Simulation summary

ScGaGe (Cmcm) was studied in r2SCAN+rVV10, where its computed band gap equals 0.00 eV.

In the lab, PbTe (rock salt, Fm-3m) at ambient pressure shows a band gap of 0.32 eV (300 K, earlier experiment). PbTe (Pm-3m) (at 1.5 GPa) was studied in HSE06, where its computed band gap equals 0.00 eV.